SCAN+rVV10 predicts that trigonal SrMnWO6 (P312) has a net magnetic moment μ of 0.33 μB/atom. rVV10 predicts that tetragonal SrMnBi2 (I-4m2) has a net magnetic moment μ of 0.00 μB/atom. DFT (PBEsol) predicts that cubic In2MnZnF6 (Fm-3m) (-3% uniaxial strain along [110], other dimensions held) has a net magnetic moment μ of 0.50 μB/atom. HSE12 gives orthorhombic IrCo5Pt2 (Amm2) a net magnetic moment μ of 1.54 μB/atom. HSE03 predicts that a free-standing 2D crystal of CuCl2 (copper(II) chloride) (-1.2% uniaxial strain in its plane, at right angles to a shortest lattice vector) has a net magnetic moment μ of 0.33 μB/atom. rev-vdW-DF2+SOC predicts that tetragonal Fe2CoAlC (P4/mmm) has a net magnetic moment μ of 0.31 μB/atom. HSE03 gives cubic CdCr2Se4 (cadmium chromium selenide) (Fd-3m) (on the lattice of CdCr2S4) a net magnetic moment μ of 0.86 μB/atom. When CdCr2Se4 (spinel, Fd-3m) is measured, the saturation moment per atom is 0.849 μB (single crystal, 4.2 K, flux grown). DFT (r2SCAN) gives L12 PtCo3 (-1.6% biaxial strain in the (110) plane) a net magnetic moment μ of 1.54 μB/atom. DFT (r2SCAN) gives tetragonal PuSbTe (P4/nmm) a net magnetic moment μ of 1.63 μB/atom. WC gives tetragonal MnCuGa2 (P4/mmm) a net magnetic moment μ of 0.59 μB/atom. DFT (PBEsol) gives monoclinic Mn3Pt7 (C2/m) (-2% uniaxial strain along [010]) a net magnetic moment μ of 1.21 μB/atom. r2SCAN+D3(BJ) predicts that trigonal HfPtVS6 (P312) has a net magnetic moment μ of 0.11 μB/atom. PBEsol+SOC predicts that tetragonal EuSrTi2O6 (I-42m) (at 2 GPa) has a net magnetic moment μ of 0.67 μB/atom. PBEsol+U gives ErZrCo2 (Fm-3m) (+3% biaxial strain in the (110) plane) (remark: doubtful: the cells may be in different spin or electronic states, so their differences needn't come from the stated change) a net magnetic moment μ of 0.99 μB/atom. hybrid DFT (HSE06) gives cubic K2MnI6 (Fm-3m) a net magnetic moment μ of 0.34 μB/atom. r2SCAN+rVV10 predicts that orthorhombic Ca2CoCuO4 (Immm) (Immm order with 50% unlike pairs) has a net magnetic moment μ of 0.38 μB/atom. BEEF-vdW gives orthorhombic Co3Ni3Cu2 (Pmn21) a net magnetic moment μ of 0.82 μB/atom. hybrid DFT (HSE06) gives CrRhF6 (P-31c) (on the lattice of CuRhF6) a net magnetic moment μ of 0.38 μB/atom. PBEsol+SOC gives tetragonal UNiP2 (P4/nmm) (+0.5% biaxial strain in the (001) plane) a net magnetic moment μ of 0.21 μB/atom. DFT (r2SCAN) gives tetragonal UCoP2 (P4/nmm) (+2% uniaxial strain along [001]) a net magnetic moment μ of 0.65 μB/atom. DFT (PBEsol) predicts that Heusler MnCo2Sn (+0.5% biaxial strain in the (111) plane) has a net magnetic moment μ of 1.25 μB/atom. Measurements on unstrained MnCo2Sn (Fm-3m) find a saturation moment per atom of 1.235 μB (powder, 5 K, SQUID). HISS predicts that orthorhombic CoPt3Ni4 (Imm2) (+2% biaxial strain in the (100) plane) (remark: doubtful: the cells may be in different spin or electronic states, so their differences needn't come from the stated change) has a net magnetic moment μ of 0.80 μB/atom. DFT (PBEsol) gives tetragonal CoPt4Cu3 (I4/mmm) a net magnetic moment μ of 0.00 μB/atom. r2SCAN+SOC predicts that L21 TiCo2Al has a net magnetic moment μ of 0.25 μB/atom. Experimentally, it has a saturation moment per atom of 0.175 μB (L2_1).